With DFT (LDA), we obtain for Zr2Sn (Pnma) a density of states within about 0.4 eV of the Fermi level of 0.901 states/eV per atom.
With r2SCAN+rVV10, we obtain for TaSn3Se8 (tantalum tin selenide) (P-3m1) a density of states within about 0.4 eV of the Fermi level of 0.209 states/eV per atom.
With r2SCAN+rVV10, we obtain for the Ta-V-Ir compound TaVIr2 (P4/mmm) (0% unlike-species pairs, P4/mmm ordering) a density of states within about 0.4 eV of the Fermi level of 0.824 states/eV per atom.
With DFT-HSE06, we obtain for the Y-Sc-Rh-Pd compound Y5ScRh3Pd3 (Imm2) a density of states within about 0.4 eV of the Fermi level of 0.452 states/eV per atom.
Calculations on the Zr-V-Cr-Mn compound Zr6VCrMn8 (I4/mmm) with DFT-PBEsol (remark: doubtful) yield a density of states within about 0.4 eV of the Fermi level of 1.057 states/eV per atom, a spin polarisation near the Fermi level of -29.02 %, a shear modulus (Hill average) of 55.30 GPa, a Young's modulus (Hill average) of 148.7 GPa, an elastic constant C11 of 225.8 GPa and an elastic constant C12 of 147.0 GPa.
Calculations on Co2Ru4Ni6Cu3 (C2/m) with DFT-r2SCAN yield a density of states within about 0.4 eV of the Fermi level of 0.940 states/eV per atom, a spin polarisation near the Fermi level of -28.94 % and a largest spin moment on one atom of 1.676 μB.
Calculations on Co4Au (I4/m) (spins ferromagnetic) with DFT-PBEsol yield a density of states within about 0.4 eV of the Fermi level of 1.058 states/eV per atom, a spin polarisation near the Fermi level of -68.52 % and a largest spin moment on one atom of 1.639 μB.
With DFT-r2SCAN, we obtain for Cr3WTi2C6 (C2/m) a density of states within about 0.4 eV of the Fermi level of 0.389 states/eV per atom, a spin polarisation near the Fermi level of 39.23 % and a largest spin moment on one atom of 2.299 μB.
Calculations on C10H6Br2AgI4N2 (P-1) (at 1 GPa) with r2SCAN+D3(BJ)-ATM+SOC (remark: doubtful: the average over energy may be far from the value at the Fermi level itself, and can even change the other way) yield a density of states within about 0.4 eV of the Fermi level of 0.116 states/eV per atom.
With DFT-PBEsol, we obtain for MnFeAu4Pd3 (P-1) (P-1 order with 67% unlike pairs) a density of states within about 0.4 eV of the Fermi level of 0.557 states/eV per atom, a spin polarisation near the Fermi level of -42.49 %, a largest spin moment on one atom of 3.953 μB and an energy relative to the Cm order of -1.203 meV/atom.
With r2SCAN+rVV10, we obtain for Mn3Cr5Fe3Si5 (R3m) (+3% biaxial strain in the (0001) plane) (remark: doubtful: the cells may be in different spin or electronic states, so their differences needn't come from the stated change) a density of states within about 0.4 eV of the Fermi level of 0.589 states/eV per atom.
With DFT-r2SCAN, we obtain for anticotunnite Mg2Si (+0.8% axial strain in the [001] direction) a density of states within about 0.4 eV of the Fermi level of 0.167 states/eV per atom, an energy relative to the unstrained cell of 0.473 meV/atom and a uniaxial stress, positive in tension of 0.999 GPa.
With DFT (LDA), we obtain for W3GaC2 (tungsten gallium carbide) (P63/mmc) (-2.4% biaxial strain parallel to (0001)) a density of states within about 0.4 eV of the Fermi level of 0.631 states/eV per atom, an energy relative to the unstrained cell of 19.47 meV/atom and a mean in-plane stress, positive in tension of -9.903 GPa.
Calculations on Sc4AsTeSeS (Imma) (50% unlike-species pairs, Imma ordering) with DFT-HSE06 yield a density of states within about 0.4 eV of the Fermi level of 0.365 states/eV per atom.
Calculations on Ag2BiGaSe4 (silver bismuth gallium selenide) (P-1) (C2/m ordered phase) with DFT-PBEsol yield a density of states within about 0.4 eV of the Fermi level of 0.264 states/eV per atom.
Calculations on TaW3S5Te3 (P3m1) with DFT-r2SCAN yield a density of states within about 0.4 eV of the Fermi level of 0.208 states/eV per atom.
Calculations on BaAlAsPO8 (P3m1) (shear strain of +5.4% between the [1-100] and [0001] directions) with DFT-r2SCAN yield a density of states within about 0.4 eV of the Fermi level of 0.511 states/eV per atom, an energy relative to the unstrained cell of 3.907 meV/atom and a shear stress of 1.657 GPa.
With DFT-PBEsol, we obtain for the Fe-Pd compound Fe7Pd9 (I4/mmm) (+0.5% biaxial strain parallel to (110)) (remark: not the ground state) a density of states within about 0.4 eV of the Fermi level of 1.515 states/eV per atom, a spin polarisation near the Fermi level of -13.11 %, a largest spin moment on one atom of 2.978 μB, an energy relative to the unstrained cell of 0.744 meV/atom and a mean in-plane stress, positive in tension of 1.524 GPa.
With WC, we obtain for Au3AgIn3Sb2 (C2221) a density of states within about 0.4 eV of the Fermi level of 0.357 states/eV per atom.
Calculations on the Y-Ni-Sn compound Y3Ni3Sn (Cmcm) with DFT-r2SCAN yield a density of states within about 0.4 eV of the Fermi level of 0.772 states/eV per atom.
With DFT (LDA), we obtain for U2Fe3Ge (uranium iron germanide) (P63/mmc) a density of states within about 0.4 eV of the Fermi level of 1.681 states/eV per atom.
Calculations on Sc3Ag3VTe8 (scandium silver vanadium telluride) (R-3m) (3 GPa) with DFT-r2SCAN yield a density of states within about 0.4 eV of the Fermi level of 0.327 states/eV per atom, a spin polarisation near the Fermi level of 42.56 % and a largest spin moment on one atom of 1.899 μB.
With DFT-PBEsol, we obtain for the Mn-Cu-In compound MnCu4In (F-43m) (FM configuration) a density of states within about 0.4 eV of the Fermi level of 0.365 states/eV per atom, a spin polarisation near the Fermi level of 7.76 % and a largest spin moment on one atom of 3.799 μB. Experimentally, MnCu4In (P63mc) has an ordered moment of 4.5 μB (for Mn, at 22 K, by neutron diffraction).
Calculations on Sb6SeS5 (P1) (0.5 GPa) with DFT (LDA) yield a density of states within about 0.4 eV of the Fermi level of 0.143 states/eV per atom.